Cl5Rb2STa [I4mm, #107], neutral Ta monovacancy, simulation box of 36 atoms; hybrid DFT (HSE06); calculated widest gap near the Fermi level 2.004 eV; calculated gap between filled and empty levels 2.004 eV; net spin moment of the cell 1 μB; largest spin moment on one atom 0.427 μB
Co4MgTi3 [R-3m, #166], neutral antisite Mg on the Co sublattice (next to 6 Co, 3 Mg and 5 Ti), simulation box of 32 atoms; DFT (r2SCAN); density of states within about 0.4 eV of the Fermi level 0.413 states/eV per atom; spin polarisation near the Fermi level 56.65 %; net spin moment of the cell 7.193 μB; largest spin moment on one atom 1.101 μB
C2InMgZr4 [P-6m2, #187]; hybrid DFT (HSE06); density of states within about 0.4 eV of the Fermi level 0.418 states/eV per atom
La4Pt3Zn [Pmm2], neutral Pt vacancy (site 3 of 3), 32-atom cell, from the pure elements; r2SCAN+SOC (remark: doubtful: it includes the strain energy of another functional's geometry); formation energy 2.83 eV
Al3Ga3N7Sc [R3m, #160], Si on the Ga site (site 1 of 3), 16.7% Si doping; DFT (r2SCAN); lattice constant a 2.936 Å; lattice constant c 50.98 Å; mean distance from the doped site to its 6 nearest neighbours 1.983 Å; change in volume per atom -1.317 %
Pt2Te [P63/mmc]; DFT (r2SCAN); density of states within about 0.4 eV of the Fermi level 0.436 states/eV per atom
Fe3Te4 [R-3, #148]; DFT (r2SCAN); density of states within about 0.4 eV of the Fermi level 0.572 states/eV per atom; spin polarisation near the Fermi level 7.61 %; largest spin moment on one atom 2.709 μB
UCuPO [P4/nmm]; mBEEF; density of states within about 0.2 eV of the Fermi level 1.162 states/eV per atom; spin polarisation near the Fermi level 97.77 %; largest spin moment on one atom 2.073 μB; vs experimental value: ordered moment 2.42 μB (for U, 2 K, neutron powder diffraction)